Calculated properties

* AuSeCl (P-1): rVV10 shear modulus (Hill average) 8.42 GPa, Young's modulus (Hill average) 22.52 GPa, Poisson's ratio (Hill average) 0.337
* CaCdK2Sb2 (P-4m2), -1.2% strain applied along the [100] axis: DFT-r2SCAN energy relative to the unstrained cell 0.689 meV/atom, uniaxial stress, positive in tension -0.531 GPa
* KCuCl2 (R-3m), -1% biaxial strain in the (0001) plane: DFT-PBEsol volume 34.8 Å³ per atom
* Ga2AlBP4 (P3m1), +1.5% biaxial strain in the (10-10) plane: GFN1-xTB (tight binding) volume 20.0 Å³ per atom
* PtSiSn2Sr (I4mm): optB86b-vdW formation energy -0.64 eV per atom
* Ga4Al3PAs6 (R3m), +3% uniaxial strain along [0001]: DFT-PBEsol energy relative to the unstrained cell 8.053 meV/atom, uniaxial stress, positive in tension 3.833 GPa
* WMoRh2 (Pmm2): DFT-HSE06 density of states within about 0.2 eV of the Fermi level 0.601 states/eV per atom
* Al3As2Sb (Imm2): DFT-PBEsol formation energy -0.31 eV per atom
* Be3Te4Zn (P-43m): PET-OMAD-S+D3(BJ) (machine-learned potential) volume 22.7 Å³ per atom
* NiO2Pd (R-3m): r2SCAN-L density of states within about 0.2 eV of the Fermi level 0.610 states/eV per atom, mean Fermi velocity 2.981 10⁵ m/s
* LaNaO4V (P4/nmm), -0.75% strain applied along the [001] axis: DFT-r2SCAN (remark: not the ground state) net magnetic moment 0.14 μB per atom
* SeTe4Zn5 (I-4m2): DFT-r2SCAN theoretical band gap 1.64 eV
* Ga2Te5 (digallium pentatelluride) (I4/m), +0.75% strain applied along the [100] axis: GLLB-SC theoretical band gap 1.73 eV [expt.: Ga2Te5 (I4/m): smallest direct gap 1.36 eV (film, optical absorption corrected for scattering)]
* CoIrW2 (I4/mmm): SCAN (remark: doubtful: it includes the strain energy of another functional's geometry) formation energy -0.11 eV per atom
* C4Hf2MoSi (P3m1): DFT-PBEsol (remark: without LO-TO splitting) highest zone-center phonon frequency 771 cm⁻¹
* AgPt2Si (C2/m): DFT-r2SCAN formation energy -0.30 eV per atom
* MnNb5 (Cmmm): DFT-r2SCAN density 8.583 g/cm³, mean distance to the nearest neighbour 2.696 Å, lattice constant a 4.647 Å, lattice constant b 13.48 Å, lattice constant c 3.210 Å, mean distance from the Mn site to its 8 nearest neighbours 2.734 Å
* Ni6Sc4TiV (C2/m): DFT-r2SCAN volume 14.8 Å³ per atom
* B3AlN4 (Cm): DFT-PBEsol static dielectric constant 8.9
* Be3CdSe6Zn2 (P3m1): DFT-PBEsol volume 20.4 Å³ per atom
* IrSiY2 (Amm2), +2% strain applied along the [001] axis: AM05 density of states within about 0.2 eV of the Fermi level 0.719 states/eV per atom, mean Fermi velocity 2.968 10⁵ m/s
* AlB2InN4 (Pm), -2.25% strain applied along the [001] axis: PET-MAD-S 1.6 (machine-learned potential) volume 8.9 Å³ per atom
* Cs4Cu4SeTe3 (Cm), -4.5% strain applied along the [100] axis: PBEsol+D3 volume 37.1 Å³ per atom
* B2HfO6Pb (R-3): MACE-MPA-0 (machine-learned potential) volume 12.6 Å³ per atom